Calculated properties

We ran DFT-PBEsol on trigonal ordered CdS₀.₅Se₀.₅ (P3m1) and found that its unit-cell parameter a is 4.205 angstrom and its lattice constant c is 20.59 angstrom.

We ran PBE+D3(BJ) on NbWO4 (Cm) and found that its unit-cell parameter a is 9.973 angstrom, its cell parameter along the b axis is 2.890 angstrom, its lattice constant c is 5.028 angstrom, its volumetric mass density is 7.928 g/cm^3, its mean NN distance is 2.034 angstrom and its angle β between the conventional lattice vectors a and c is 99.90 °.

As measured, Ga0.75Al0.25N (alloy, P63mc) has a band gap of 3.95 eV (film, 106 nm, 300 K, spectroscopic ellipsometry). We ran HSE06@PBE on monoclinic ordered Ga₀.₇₅Al₀.₂₅N (Pm) and found that its calculated bandgap energy is 3.73 eV.

When the (110) surface of GaAs (F-43m) is measured, the surface energy is 0.87 J/m² ((110) face, fracture energy, fracture experiments). When the (110) surface of zinc-blende GaAs (F-43m) (8.1 Å film) is calculated with SCAN (remark: doubtful: it includes the strain energy of another functional's geometry), the E_surf is 0.71 J/m2.

We ran DFT-PBEsol on a neutral N interstitial in HfZr3Ti2N6 (Cm) (36-atom cell) and found that its maximum atomic displacement in the host lattice is 0.671 angstrom.

We ran DFT (LDA) on trigonal Cu₂Al₃ (101̄0) (P3̄m1) (d_slab = 3.6 Å) and found that its work function Φ is 4.53 eV.

When orthorhombic AlSc₂N₃ (001) (Immm) (d_slab = 13.9 Å) is calculated with DFT-PBE, the CBM depth below vacuum is 2.71 eV.

When a neutral Be vacancy in BeZnSe2 (P3m1) (36-atom cell) is calculated with DFT (r2SCAN) (remark: doubtful: the moment doesn't fit the electron count, so bands are partly filled on this k-mesh), the total spin moment per cell is 0.738 Bohr magnetons and the largest local spin magnetic moment μ_spin is 0.076 Bohr magnetons.

We ran optB88-vdW on a thin film exposing the (112̄0) face of AlBN₂ (around 7 Å in thickness, indices relative to the ordered structure's axes) and found that its ionisation energy is 5.21 eV.

We ran DFT-PBE on trigonal GaAl₂AsSb₂ (P3m1) and found that its unit-cell parameter a is 4.288 angstrom, its lattice constant c is 10.50 angstrom, its volumetric mass density is 4.393 g/cm^3, its mean NN distance is 2.587 angstrom and its min. internuclear distance is 2.494 angstrom.

When a nitrogen substitutional on oxygen (site 1 of 3) in rhombohedral Mg₄CoO₅ (R3̄m) (6.67% N substitution) is calculated with DFT-PBEsol, the unit-cell parameter a is 2.969 angstrom, the lattice constant c is 36.49 angstrom, the average distance from the impurity site to the 6 nearest atoms is 2.035 angstrom and the per-atom volume change ΔV/V_0 is 0.343 %.

We ran HSE06@PBE on a 2D form of portlandite (CaH₂O₂) (3-layer-thick film) and found that its calculated min. direct gap is 5.344 eV.

We ran DFT (r2SCAN) on a neutral Ge vacancy (site 3 of 11) in PbGe11 (P3m1) (48-atom cell, Ge-rich) and found that its formation enthalpy is 0.24 eV.

We ran DFT (LDA) on cubic Cs₂MoTlF₆ (Fm3̄m) and found that its largest local spin magnetic moment μ_spin is 2.463 Bohr magnetons.

When the (001) surface of CoFe (Imma) (15.9 Å film) is calculated with DFT-PBEsol, the work function Φ is 5.02 eV.

When a selenium substitutional on arsenic (site 3 of 3) in triclinic ordered AlAs₀.₅Sb₀.₅ (P1) (1/6 substitution) is calculated with DFT-PBE (remark: doubtful), the total spin moment per cell is 0.102 Bohr magnetons and the largest local spin magnetic moment μ_spin is 0.009 Bohr magnetons.

We ran PET-OMat-S (machine-learned potential) on neutral titanium on the vanadium site in orthorhombic TiVCo₂Si₂ (Pmn2₁) (vs. pure elements, 24 atoms/cell) and found that its formation enthalpy is -0.68 eV.

When MnCoP (P-62m) is calculated with DFT-PBE, the largest local spin magnetic moment μ_spin is 2.649 Bohr magnetons.

When rhombohedral ordered Na₀.₅Li₀.₅TaO₃ (R3) is calculated with MACE-MPA-0+D3(BJ) (machine-learned potential), the bulk modulus is 124 GPa.

We ran PBE+D3(BJ) on a neutral vacancy on the chlorine sublattice in cubic CaCl₂ (Fm3̄m) (Cl-rich case, periodic cell with 24 atoms) (remark: doubtful) and found that its formation enthalpy is 5.23 eV.

When orthorhombic ordered In₀.₆Ga₀.₄P₀.₆As₀.₄ (Imm2) is calculated with DFT-PBEsol, the bulk modulus is 67 GPa.

In experiments on ZrSi2 (Cmcm), the work function is 3.9 eV (approximate mid-value of reported values). When C49 ZrSi₂ (001) (d_slab = 5.5 Å) is calculated with DFT-PBE, the work function Φ is 4.28 eV.

We ran DFT-PBEsol on the (11-20) surface of MgPbO3 (R3c) (8.1 Å film) and found that its CBM depth below vacuum is 6.01 eV.

We ran PET-OMAD-S (machine-learned potential) on a neutral vacancy on the germanium sublattice (site 6 of 6) in trigonal Ge₃C (P3m1) (Ge-rich case, periodic cell with 32 atoms) (remark: doubtful: a label or description may not fit the structure that was computed) and found that its formation enthalpy is 0.08 eV.